Simulation summary

lithium niobate-type GeO3Zn, -2% uniaxial strain parallel to [11-20] / DFT-LDA / volume per atom 9.2 A^3/atom
hexagonal AlHNaP in P63mc, no. 186 / r²SCAN / volume per atom 17.2 A^3/atom
tetragonal BPd in P4/nmm, no. 129 / TM / volume per atom 10.8 A^3/atom
L12 Fe3Ga in Pm-3m / r²SCAN / volume per atom 12.1 A^3/atom; vs experiment: volume 12.45 Å³/atom (diffraction)
trigonal CGeSi10 in P3m1, no. 156, (0001) in-plane biaxial strain of -1% / SOGGA / volume per atom 18.2 A^3/atom
orthorhombic ordered Ge0.25Si0.75 in Cmcm, no. 63, (001) in-plane biaxial strain of -2.25% / Tersoff (force field) / volume per atom 20.0 A^3/atom
trigonal Mg3N2 in P-3m1, no. 164 / GGA-PBEsol / volume per atom 11.5 A^3/atom
orthorhombic Cr3Nb in Immm, no. 71 / HSE / volume per atom 12.9 A^3/atom
cubic CdNi4Yb in F-43m, no. 216 / GGA-PBEsol / volume per atom 13.6 A^3/atom
rhombohedral ordered Hg0.2Zn0.8S0.8Te0.2 in R3m, no. 160 / r²SCAN+rVV10 / volume per atom 22.2 A^3/atom
tetragonal BNi2 in I4/mcm, no. 140, -1.2% uniaxial strain parallel to [001] / PET-OMAD-S (machine-learned potential) / volume per atom 8.4 A^3/atom; vs experiment: unstrained BNi2 (I4/mcm): volume 8.82 Å³/atom (diffraction)
hexagonal NiSn in P63/mmc, no. 194 / HSE / volume per atom 16.9 A^3/atom; vs experiment: volume 18.18 Å³/atom (diffraction)
tetragonal BaCa4Cd in P4/mmm, no. 123, (001) in-plane biaxial strain of +1.5% / AM05 / volume per atom 37.6 A^3/atom
hexagonal InNi in P63/mmc, no. 194 / HSE / volume per atom 17.3 A^3/atom
trigonal ordered HgS0.5Se0.5 in P3m1, no. 156 / Stillinger-Weber (force field) / volume per atom 26.6 A^3/atom
hexagonal CuNiTa in P63/mmc, no. 194 / GGA-PBEsol / volume per atom 13.2 A^3/atom
tetragonal AgNbZn2 in P4/mmm, no. 123 / WC / volume per atom 15.4 A^3/atom
monoclinic LiLu2O6Ru in P21/c, no. 14, -0.8% uniaxial strain parallel to [010] / HSE / volume per atom 10.9 A^3/atom
tetragonal HfO2 / MS0 / volume per atom 11.0 A^3/atom; vs experiment: HfO2 (P21/c): volume 11.53 Å³/atom (diffraction)
triclinic ordered Ag2ZnSn0.5Ge0.5S4 in P1, no. 1 / r²SCAN / volume per atom 22.3 A^3/atom
orthorhombic ordered Hg0.75Zn0.25S0.5Te0.5 in Pmm2, no. 25, (001) in-plane biaxial strain of -2.4% / Stillinger-Weber (force field) / volume per atom 27.2 A^3/atom
monoclinic ordered In0.75Ga0.25P0.75As0.25 in Cm, no. 8 / r²SCAN / volume per atom 24.9 A^3/atom
3R-AlCuO2, +1% uniaxial strain parallel to [0001] / GGA-PBEsol / volume per atom 10.0 A^3/atom; vs experiment: unstrained AlCuO2 (R-3m): volume 10.04 Å³/atom (diffraction)
tetragonal FeIr2Rh in I-4m2, no. 119, 4 GPa / SevenNet-l3i5 (machine-learned potential) / volume per atom 13.5 A^3/atom